Simulation summary

r2SCAN meta-GGA gives ordered YIn0.25Ga0.75Al2 [I4/mmm, no. 139] a volume of 19.5 Å³ per atom.
DFT (PBEsol) gives YMnC2 [P63/mmc] a volume of 11.5 Å³ per atom.
HSE12s predicts that Ni3Fe2Hf [Imm2, no. 44] (remark: doubtful: the cell isn't fully relaxed) has a volume of 14.0 Å³ per atom.
DFT (PBEsol) predicts that Cd2TiO4 [P4322] has a volume of 13.0 Å³ per atom.
r2SCAN meta-GGA gives Ir3Ge [I4/mcm, no. 140] a volume of 14.3 Å³ per atom.
PET-MAD-S 1.6 (machine-learned potential) predicts that Na8Mo2N4SO3 [P1] has a volume of 16.2 Å³ per atom.
MACE-MPA-0 (machine-learned potential) predicts that CdZn3Se2Te2 [Cm] has a volume of 28.3 Å³ per atom.
MACE-MPA-0 (machine-learned potential) gives BiMnCa2O6 [C2/m, no. 12] (remark: not the ground state) a volume of 13.1 Å³ per atom.
SevenNet-0+D3(BJ) (machine-learned potential) gives LiMgInO3 [Imm2] a volume of 10.3 Å³ per atom.
HSE06 hybrid DFT gives ordered Mg0.5Cd0.5SnO3 [R3, no. 146] a volume of 12.1 Å³ per atom.
SevenNet-l3i5+D3(BJ) (machine-learned potential) gives LaNaCs2Br2Cl4 [I4/mmm, no. 139] a volume of 34.8 Å³ per atom.
DFT (PBEsol) gives PtPdSb2 [P-3m1, no. 164] a volume of 20.4 Å³ per atom.
r2SCAN meta-GGA predicts that ordered Sn0.5SiGe1.5C [Pmm2, no. 25] has a volume of 16.1 Å³ per atom.
DFT (PBEsol) predicts that Al3AuIr2Zr3 [P-62m, no. 189] has a volume of 17.4 Å³ per atom.
DFT (PBEsol) predicts that TiMo4TaNb6 [Immm, no. 71] has a volume of 16.6 Å³ per atom.
r²SCAN+rVV10 gives GaNiSc2 [P4/mmm, no. 123] a volume of 17.0 Å³ per atom.
MACE-MPA-0 (machine-learned potential) gives Ru2TaZrBa4O12 [R-3m, no. 166] a volume of 14.8 Å³ per atom.
DFT (PBEsol) predicts that Ni4MnSi4Ge2 [C2, no. 5] has a volume of 13.6 Å³ per atom.
DFT-LDA gives ordered Mg0.1Zn0.4Cd0.1Hg0.4Se0.4Te0.6 [P1, no. 1] a volume of 27.9 Å³ per atom.
r2SCAN meta-GGA predicts that Sr2Sb2O2Te3 [C2/m, no. 12] has a volume of 27.7 Å³ per atom.
r²SCAN+D3(BJ) gives Sb5As3Se12 [Pm, no. 6] a volume of 26.7 Å³ per atom.
DFT (PBEsol) gives SrCrMn2F8 [Cmmm] (remark: not the ground state) a volume of 14.5 Å³ per atom.
r2SCAN meta-GGA predicts that Na4Ba4Se3SF4 [I4mm, no. 107] has a volume of 23.8 Å³ per atom.
PET-OMAD-S (machine-learned potential) predicts that BaRh2In [R-3m] has a volume of 25.2 Å³ per atom.
SevenNet-0 (machine-learned potential) predicts that ScAgSn [P-6m2] has a volume of 21.6 Å³ per atom. As measured, ScAgSn (P-62m) has a volume of 20.94 Å³/atom (293 K, diffraction).
DFT (PBEsol) predicts that CoZr4 [Ibam, no. 72] has a volume of 19.8 Å³ per atom.
r2SCAN meta-GGA predicts that SnAuPd4 [C2/m, no. 12] has a volume of 16.1 Å³ per atom.
PET-OMAD-S (machine-learned potential) predicts that AgSr2B2S6 [C2/m, no. 12] has a volume of 20.7 Å³ per atom.
r2SCAN meta-GGA gives InCuBa3 [C2/m, no. 12] a volume of 43.0 Å³ per atom.
r2SCAN meta-GGA predicts that NiNdSb2 [P4/nmm, no. 129] has a volume of 23.9 Å³ per atom.
DFT (PBEsol) gives Ca6VS8 [Fm-3m] a volume of 22.7 Å³ per atom.
AM05 predicts that ordered Ge0.125Si0.875 [C2/m, no. 12] has a volume of 22.1 Å³ per atom.